Simulation summary

famatinite Cu<sub>3</sub>S<sub>4</sub>Sb was studied in r2SCAN meta-GGA, where its lattice parameter a equals 5.371 Å, its unit cell dimension c equals 10.74 Å, its theoretical density equals 4.722 g/cc, its avg. NN distance r<sub>NN</sub> equals 2.307 Å and its avg. distance from Cu to its 4 NNs equals 2.290 Å. When it is measured, a = 5.384, c = 10.77 Å (famatinite, 299 K, X-ray diffraction) and the density is 4.687 g/cm³ (famatinite, 298 K, mineral, pycnometric).
D022-Mn3Ga (I4/mmm) was studied in r2SCAN meta-GGA, where its lattice parameter a equals 3.817 Å, its unit cell dimension c equals 7.312 Å, its theoretical density equals 7.313 g/cc and its avg. NN distance r<sub>NN</sub> equals 2.643 Å. Experiment gives it a = 3.912, c = 7.097 Å (tetragonal D0_22, 300 K, X-ray diffraction) and a density of 7.184 g/cm³ (tetragonal, 300 K, from X-ray cell).
Within HSE06 hybrid DFT, In$_2$GaAlP$_3$Sb (Cm) (biaxial ε$_∥$ = +1%, (001) plane) is found to have a lattice parameter a of 8.373 Å, a b of 8.300 Å, a unit cell dimension c of 5.813 Å, a theoretical density of 4.448 g/cc, an avg. NN distance r<sub>NN</sub> of 2.483 Å and a shortest Al–neighbor distance in the first coordination shell of 2.417 Å.
Within r2SCAN meta-GGA, Ag<sub>8</sub>F<sub>6</sub>S (R-3) is found to have a lattice parameter a of 9.145 Å, a unit cell dimension c of 9.890 Å, a theoretical density of 7.017 g/cc, an avg. NN distance r<sub>NN</sub> of 2.209 Å, a shortest Ag–neighbor distance in the first coordination shell of 2.177 Å and a maximum first-shell bond length around silver of 2.291 Å.
Within r2SCAN meta-GGA, In<sub>2</sub>Mg (P-62m) is found to have a lattice parameter a of 5.712 Å, a unit cell dimension c of 5.178 Å, a theoretical density of 5.765 g/cc and an avg. NN distance r<sub>NN</sub> of 3.206 Å.
CaCdS<sub>4</sub>Zn<sub>2</sub> (Amm2) (-1.5% strain applied along the [100] axis) was studied in r2SCAN meta-GGA, where its lattice parameter a equals 3.943 Å, its b equals 7.971 Å, its unit cell dimension c equals 11.90 Å, its theoretical density equals 3.654 g/cc, its avg. NN distance r<sub>NN</sub> equals 2.412 Å and its shortest Zn–neighbor distance in the first coordination shell equals 2.331 Å.
Within r2SCAN meta-GGA, LaY2NC2 (P-3m1) is found to have a lattice parameter a of 3.609 Å, a unit cell dimension c of 9.104 Å, a theoretical density of 5.737 g/cc, an avg. NN distance r<sub>NN</sub> of 2.551 Å, a shortest Y–neighbor distance in the first coordination shell of 2.498 Å and a maximum first-shell bond length around yttrium of 2.571 Å.
Within GGA-PBEsol, CaIr<sub>4</sub>Y (F-43m) is found to have a lattice parameter a of 7.488 Å, a theoretical density of 14.20 g/cc, an avg. NN distance r<sub>NN</sub> of 2.799 Å, a shortest Ca–neighbor distance in the first coordination shell of 3.104 Å and a maximum first-shell bond length around calcium of 3.243 Å.
Within r2SCAN meta-GGA, hcp Cd (under 6 GPa pressure) (remark: doubtful: the k-mesh, or the interpolation on it, may be too coarse) is found to have a lattice parameter a of 3.016 Å, a unit cell dimension c of 4.983 Å, a theoretical density of 9.511 g/cc, an avg. NN distance r<sub>NN</sub> of 3.016 Å, a shortest Cd–neighbor distance in the first coordination shell of 3.016 Å and a maximum first-shell bond length around cadmium of 3.040 Å. Experimentally, Cd (hcp, P63/mmc) at ambient pressure has a = 2.979, c = 5.616 Å (293 K). Experimentally, Cd (hexagonal, P63/mmc) at ambient pressure has a density of 8.6 g/cm³.
Within r2SCAN meta-GGA, ordered Sn<sub>1.5</sub>Si<sub>1.5</sub>Pb (Amm2) is found to have a lattice parameter a of 4.392 Å, a b of 8.760 Å, a unit cell dimension c of 12.64 Å, a theoretical density of 5.834 g/cc, an avg. NN distance r<sub>NN</sub> of 2.597 Å and a shortest Sn–neighbor distance in the first coordination shell of 2.642 Å.
dolomite-type B<sub>2</sub>BaO<sub>6</sub>Sn (-1.5% isotropic strain within the (0001) plane) was studied in r2SCAN meta-GGA, where its lattice parameter a equals 4.964 Å, its unit cell dimension c equals 18.03 Å, its theoretical density equals 4.838 g/cc, its avg. NN distance r<sub>NN</sub> equals 1.573 Å, its shortest Sn–neighbor distance in the first coordination shell equals 2.046 Å and its maximum first-shell bond length around tin equals 2.046 Å.
Within r²SCAN+rVV10, S<sub>2</sub>SeTeW<sub>2</sub> (Cm) is found to have a lattice parameter a of 27.19 Å, a b of 3.287 Å, a unit cell dimension c of 5.665 Å, a theoretical density of 8.524 g/cc, an avg. NN distance r<sub>NN</sub> of 2.478 Å and a β (conventional cell) of 100.7 deg.